DFT results

NiFeS4 (space group P21/c) was studied in HSE06, where its energy of formation equals -0.51 eV/atom.

PaHfTe4 (space group P2/m, #10) was studied in r2SCAN+rVV10, where its energy of formation equals -0.96 eV/atom.

Within r2SCAN, BaSeO3 (space group P21/m) is found to have an energy of formation of -2.07 eV/atom. When it is measured, the formation enthalpy is -1041 kJ/mol.

M'-lutetium tantalate (space group P2/c, #13) was studied in r2SCANh, where its energy of formation equals -3.55 eV/atom.

BaMnS3 (space group P63/mmc, #194) was studied in r2SCAN+rVV10, where its energy of formation equals -1.51 eV/atom.

BaPbF4 (space group Pmn21) (no spin) was studied in PBE0, where its energy of formation equals -3.22 eV/atom.

Na3Ru2P2 (space group I4/mmm) was studied in r2SCAN, where its energy of formation equals -0.54 eV/atom.

NaY2CuSe4 (space group R3m, #160) was studied in r2SCAN, where its energy of formation equals -1.70 eV/atom.

Within r2SCAN+U, potassium permanganate (space group Pnma, #62) is found to have an energy of formation of -1.36 eV/atom. In experiments on KMnO4 (Pnma), the formation enthalpy is -813 kJ/mol (298 K).

K2NiF4-type K2MgF4 was studied in PBE0, where its energy of formation equals -3.26 eV/atom.

NaCu3Te2 (space group R-3m, #166) was studied in r2SCAN+rVV10, where its energy of formation equals -0.28 eV/atom.

KNiSb (space group Pnma, #62) was studied in r2SCAN, where its energy of formation equals -0.30 eV/atom.

PNH3Br3 (space group P-1, #2) was studied in r2SCAN+D4, where its energy of formation equals -0.44 eV/atom.

Within r2SCAN+rVV10, tantalum oxide dichloride (space group C2/m, #12) is found to have an energy of formation of -2.16 eV/atom. Experimentally, TaOCl2 (phase not stated) has a formation enthalpy of -188 kcal/mol.

Within PBE, CrSiS3 (space group R-3) is found to have an energy of formation of -0.63 eV/atom.

Within LDA, Zr3Co (space group Cmcm) is found to have an energy of formation of -0.25 eV/atom.

Within r2SCAN, Na2GeTeO6 (space group P-31c) is found to have an energy of formation of -1.69 eV/atom.

Within r2SCAN+U, NaFe2F6 (space group Pc, #7) is found to have an energy of formation of -2.69 eV/atom.

Cs2HgF2 (space group P4/nmm, #129) was studied in r2SCAN, where its energy of formation equals -2.24 eV/atom.

C3O2 (space group Cmc21) was studied in r2SCAN+rVV10, where its energy of formation equals -0.57 eV/atom.

Y2NbSiN5 (space group P4/nmm, #129) was studied in HSE06, where its energy of formation equals -1.36 eV/atom.

CaMnSi (space group P4/nmm, #129) was studied in r2SCAN, where its energy of formation equals -0.53 eV/atom.

YCuOS (space group P4/nmm) was studied in r2SCAN, where its energy of formation equals -2.25 eV/atom.

In2Ti2O5 (space group C2/m, #12) was studied in HSE06, where its energy of formation equals -2.29 eV/atom.